Computed values

We ran r²SCAN on HfAlN2F [P-6m2] and found that its theoretical largest gap near EF is 2.386 eV and its theoretical energy gap between occupied and unoccupied states is 2.386 eV.

Experiment gives undoped Li2GeO3 (Cmc21) an optical gap of 6.0 eV. We ran HSE06@PBE on Al substituting for Ge in Li2GeO3 [Cmc21] (1 in 6) and found that its theoretical largest gap near EF is 3.994 eV, its theoretical energy gap between occupied and unoccupied states is 1.704 eV, its total spin magnetic moment of the cell is 1 Bohr magnetons and its max. atomic spin moment ms is 0.242 Bohr magnetons.

We ran GGA-PBEsol on S substituting for C (S_C) in ZrHfCN [R3m] (1/7 substitution) (remark: doubtful: it includes the strain energy of another functional's geometry) and found that its energy of substitution is 0.08 eV.

When a neutral N vacancy (site 1 of 8) in Sn2GeSi3N8 [Pm] (28-atom cell) is calculated with GGA-PBE (remark: doubtful: the moment doesn't fit the electron count, so bands are partly filled on this k-mesh), the total spin magnetic moment of the cell is 0.791 Bohr magnetons and the max. atomic spin moment ms is 0.120 Bohr magnetons.

We ran rev-vdW-DF2 on a two-dimensional structure of Ge2Sc2Se5 [P-3m1] (2-layer slab) and found that its CBM depth below vacuum is 5.09 eV.

As measured, SiO2 (amorphous) has an ionisation energy of 9.4 eV. We ran MS2 on α-cristobalite SiO2 (001) (8.8 Å slab) and found that its ionization potential is 8.24 eV.

When Al3CuCo [P3m1] is calculated with MACE-MPA-0 (machine-learned potential), the lowest ω_opt(Γ) (< 0 if imaginary) is 164.7 1/cm.

We ran WC on Cu3InO2 (0001) [R-3m] (6.5 Å slab) and found that its CBM depth below vacuum is 3.73 eV.

Experiment gives Al2O3 (phase not stated) a formation enthalpy of -1676 kJ/mol (298.15 K). When theta-Al2O3 is calculated with LDA (remark: doubtful: it includes the strain energy of another functional's geometry), the ΔHf is -3.34 eV atom⁻¹.

When MnEuO2 [R-3m] is calculated with PET-OMat-S (machine-learned potential) (remark: not the ground state), the mean atomic volume is 13.9 Å³/atom.

We ran PW91 on alpha-PdBi2 (010) (8.7 Å slab) (remark: doubtful: it includes the strain energy of another functional's geometry) and found that its γ_surf is 0.68 J/m².

When a two-dimensional structure of Ga2SeS [C2/m] (2-layer slab) is calculated with LDA, the CBM depth below vacuum is 4.25 eV.

Experiment gives CoTi (Pm-3m) a Debye temperature of 400 K (from elastic constants, quoted from Siethoff). We ran GGA-PBE on CoTi [P4/mmm] and found that its longitudinal sound velocity vl (polycrystalline) is 6.211 km/s, its aggregate shear-wave velocity VS is 3.208 km/s and its ΘD (elastic) is 451.9 K.

We ran AM05 on the (010) surface of PbSi2Ge3 [Imm2] (12.2 Å film) and found that its electronic density of states near the Fermi level (within about 0.2 eV) is 0.250 states/eV per atom.

We ran GGA-PBE on Re2RbCsN4F4 [C2] and found that its theoretical band-gap energy is 1.19 eV.

When Si substituting for Ga (Si_Ga) (next to 3 As and 1 Sb) in Ga2AsSb [P3m1] (1/18 substitution) is calculated with r2SCAN+D3(BJ) (remark: doubtful: it includes the strain energy of another functional's geometry), the energy of substitution is 1.48 eV.

We ran GGA-PBEsol on Ru2YSi2 [I4/mmm] and found that its electronic density of states near the Fermi level (within about 0.4 eV) is 0.517 states/eV per atom.

When SnGeSi14 [P-42m] is calculated with GGA-PBE, the theoretical largest gap near EF is 0.346 eV and the theoretical energy gap between occupied and unoccupied states is 0.346 eV.

We ran LDA on Sn2Ge2SeTe3 (010) [Cm] (10.8 Å slab) and found that its ionization potential is 4.96 eV.

We ran revPBE+D3(BJ) on a neutral Al-on-As antisite in Al3As2Sb [I-4m2] (30-atom cell) and found that its theoretical largest gap near EF is 0.802 eV and its theoretical energy gap between occupied and unoccupied states is 0.000 eV.

When cementite-type Pd3P (010) (7.4 Å slab) is calculated with MACE-MPA-0 (machine-learned potential), the γ_surf is 1.13 J/m².

When Ta3SiGe5 [C2] is calculated with r²SCAN, the electronic density of states near the Fermi level (within about 0.4 eV) is 0.296 states/eV per atom.

When ZnMg3F8 [Immm] is calculated with PBE+D3(BJ), the theoretical largest gap near EF is 5.506 eV and the theoretical energy gap between occupied and unoccupied states is 5.506 eV.

When WTiSi4 (110) [F222] (6.1 Å slab) is calculated with GGA-PBEsol, the WF is 4.35 eV.

We ran GGA-PBEsol on GaScO3 [R3c] and found that its mean atomic volume is 10.6 Å³/atom.

When neutral antisite In on the P sublattice (In_P) in Al2InAs2P [P3m1] (54-atom host supercell) is calculated with r2SCAN+D3(BJ) (remark: doubtful), the theoretical largest gap near EF is 0.632 eV.

We ran GGA-PBE on MoTiN (110) [I4_1md] (5.9 Å slab) and found that its electronic density of states near the Fermi level (within about 0.2 eV) is 0.952 states/eV per atom.

We ran LDA on a neutral C-site vacancy (V_C) in Ti2CN [R-3m] (32-atom host supercell) and found that its mean outward NN displacement Δr around the defect is 0.069 Å and its greatest distance moved by any host atom is 0.080 Å.

When AlCuI4 [C2/m] is calculated with PET-OMAD-S+D3(BJ) (machine-learned potential), the lowest ω_opt(Γ) (< 0 if imaginary) is 52.22 1/cm.

When CoTiZrSi2 (100) [I-4m2] (3.8 Å slab) is calculated with GGA-PBEsol, the WF is 3.75 eV.

We ran LDA on a sheet of TaMoO4 [Pm] (1 layer) and found that its WF is 7.89 eV.

We ran HSE06@PBE on tetragonal ZrOS (100) (7.2 Å slab) and found that its ionization potential is 6.42 eV.